Q: What does DFT (r2SCAN) give for PdRhY2 [Fm-3m]?
A: The σ_abs/V for a small spherical nanoparticle in water at λ = 400–700 nm is 26 μm²/μm³ and the σ_abs/V for a small spherical nanoparticle in water at λ = 700–1350 nm is 6.7 μm²/μm³.

Task: estimate the hybrid DFT (HSE06) result for Sn2AgBaS6 [C2/c].
Answer: theoretical band gap with SOC 0.00 eV

Task: estimate the DFT (r2SCAN) result for Al3Zn [Cmmm].
Answer: theoretical energy band gap 0.0 eV

Q: What does DFT (r2SCAN) give for AlVNi2 [P4/mmm]?
A: The G is 103 GPa, the Young's modulus E is 260 GPa, the negative ratio of transverse to axial strain is 0.27, the density ρ is 6.78 g/cm^3, the B is 186 GPa and the universal anisotropy index (5G_V/GR + KV/KR − 6) is 0.66.

Task: estimate the DFT (r2SCAN) result for RaAl2As2O7 [R32].
Answer: volume 17 Å³/atom

Q: What does r²SCAN+rVV10 give for K3PuP2S8 [P21/c]?
A: The modulus of the Pu atomic spin moment with SO coupling is 4.61 μB.

Q: What does r²SCAN+rVV10 give for SnZrS3 [Pnma]?
A: The zirconium electric field gradient (Vzz) is -1.05 ×10²¹ V/m², the EFG asymmetry parameter η at the Zr site is 0.09, the Zr quadrupolar coupling magnitude is 4.45 MHz, the frequency of the uppermost Zr NQR line is 1.33 MHz, the tin electric field gradient (Vzz) is -11.8 ×10²¹ V/m² and the EFG asymmetry parameter η at the Sn site is 0.70.

Task: estimate the GW (G₀W₀@r²SCAN) result for PdBF5 [P4/n].
Answer: theoretical direct band gap 4.06 eV, VBM quasiparticle weight Z 0.72 and Z_CBM 0.67

Q: What does r²SCAN+U give for V2CdO4 [I41/a]?
A: The largest sphere-integrated spin magnetic moment is 1.54 μB and the stabilization energy of the best altermagnetic state over the best competing magnetic state is -3.2 meV per magnetic atom.
When V2CdO4 (I41/amd) is measured, the ordered moment is 1.19 μB (powder, for V).

Task: estimate the DFT (r2SCAN) result for RuCoLaP2 [I-4m2].
Answer: density of electronic states at εF 0.37 per eV per atom

Task: estimate the DFT (r2SCAN) result for Pt3Ni3Hf2 [Pmmm].
Answer: volume 14 Å³/atom

Q: What does r²SCAN+U give for FeBi25O39 [P1]?
A: The iron electric field gradient (Vzz) is -2.14 ×10²¹ V/m² and the EFG asymmetry parameter η at the Fe site is 0.42.

Q: What does DFT (r2SCAN) give for Ga4MnTi [P4/mmm]?
A: The theoretical energy band gap is 0.0 eV.

Q: What does DFT (r2SCAN) give for Al2PtRu [P4/mmm]?
A: The ρ × λ (worst axis) is 21.3 ×10⁻¹⁶ Ω m².

Task: estimate the DFT (r2SCAN) result for BaPt3Au2 [P6/mmm].
Answer: σ_abs/V for a small spherical nanoparticle in water at λ = 400–700 nm 17 μm²/μm³ and σ_abs/V for a small spherical nanoparticle in water at λ = 700–1350 nm 4.1 μm²/μm³

Q: What does DFT (r2SCAN) give for Ti8C4ON3 [R-3m]?
A: The σ_abs/V for a small spherical nanoparticle in water at λ = 400–700 nm is 18 μm²/μm³ and the σ_abs/V for a small spherical nanoparticle in water at λ = 700–1350 nm is 11 μm²/μm³.